Calculated properties

Within PBEsol, Zn2Cd2SeTe3 in R3m, rhombohedral (superlattice with 4/4 periodicity) is found to have a calculated bandgap of 0.26 eV. SrNiCuGe in P63mc, hexagonal was studied in PBEsol, where its heat of formation equals -0.36 eV per atom. LaYIr2As2 in Imm2, orthorhombic (superlattice with 1/1 periodicity) was studied in PET-MAD-S 1.6 (machine-learned potential), where its cell volume per atom equals 21.2 A^3/atom. HfNi2Si2 in I4/mmm was studied in HSE06, where its calculated bandgap equals 0.00 eV. VNiSi in P63/mmc, hexagonal was studied in PET-OMat-S (machine-learned potential), where its cell volume per atom equals 12.0 A^3/atom. Sc2Ru3Co in R-3m, rhombohedral was studied in PBEsol, where its heat of formation equals -0.35 eV per atom. Within PBEsol, CdCoNiIn in F-43m, cubic (remark: not the ground state) is found to have a magnetic moment of 0.17 μ_B/atom. Within WC, LaCuAu2 in Cmcm, orthorhombic is found to have a calculated bandgap of 0.00 eV. Within PBEsol+SOC, TaMnNi2 in I4/mmm, tetragonal is found to have a D(E) averaged from about 0.4 eV below to about 0.4 eV above EF of 0.806 states/eV per atom, a highest spin magnetic moment among all atomic sites of 2.231 μ_B and a magnitude of the largest atomic orbital magnetic moment of 0.025 μ_B. Within PET-MAD-S 1.6 (machine-learned potential), ZrGe2 in Cmcm is found to have a cell volume per atom of 18.3 A^3/atom. Experiment gives it a volume of 17.78 Å³/atom (diffraction). Within r2SCAN+rVV10, a 2D sheet of Te2Se (bilayer, 0° twist, Te atop Se) (remark: doubtful) is found to have an ionization potential of 5.76 eV. Within r2SCAN, Ba4Cu3Ag3 in P2/m (1 + 1 superlattice) is found to have a density ρ of 5.634 g/cm^3, an average nearest-neighbor distance of 3.038 Å, a unit-cell edge length a of 8.079 Å, a lattice parameter b of 4.645 Å, a cell length c of 8.777 Å and a lattice angle β of the conventional cell of 107.9 °. LuHBr2 in P63/mmc was studied in PET-OMAD-S+D3(BJ) (machine-learned potential), where its heat of formation equals -1.57 eV per atom. CuPtAl3 in P2/c, monoclinic (superlattice with 2/2 periodicity) was studied in PBEsol, where its heat of formation equals -0.60 eV per atom. Pb4Cd2Se3S3 in Pmmn, orthorhombic (superlattice with 2/2 periodicity) was studied in HSE06, where its cell volume per atom equals 25.9 A^3/atom. Within PBEsol+DMFT, LaYFe2C4 in P1 (1 + 1 superlattice) is found to have a largest persistent d-electron local moment in the paramagnet of 0.653 μ_B, a largest unscreened (instantaneous) d-shell local moment of 1.860 μ_B and a quasi-particle mass in units of the bare band mass of 1.712. Within PET-OMAD-S (machine-learned potential), YScC3N6 in Cm, monoclinic (superlattice with 1/1 periodicity) is found to have a heat of formation of -0.81 eV per atom. CsAuSeS in Pmc21 (2 + 2 superlattice) was studied in MS1 (remark: doubtful: it includes the strain energy of another functional's geometry), where its heat of formation equals -0.68 eV per atom. Within r2SCAN, YZrCoNiAl in Pmm2, orthorhombic (superlattice with 2/2 periodicity) is found to have a heat of formation of -0.40 eV per atom. Within SCAN, Sb3Te2 in R-3m, rhombohedral (remark: doubtful: it includes the strain energy of another functional's geometry) is found to have a heat of formation of -0.01 eV per atom. LuScSe4 in P4mm, tetragonal (superlattice with 1/1 periodicity) was studied in HSE06, where its D(E) averaged from about 0.4 eV below to about 0.4 eV above EF equals 0.122 states/eV per atom. ScInNb2O8 in P2, monoclinic (superlattice with 1/1 periodicity) was studied in PBEsol, where its low-frequency dielectric constant equals 115.8. Within rSCAN, Ag2BiSb in Pmma (1 + 1 superlattice) is found to have a D(E) averaged from about 0.4 eV below to about 0.4 eV above EF of 0.410 states/eV per atom. Within r2SCAN, Cu6InSn in P-3m1, trigonal (superlattice with 2/2 periodicity) is found to have a cell volume per atom of 14.0 A^3/atom.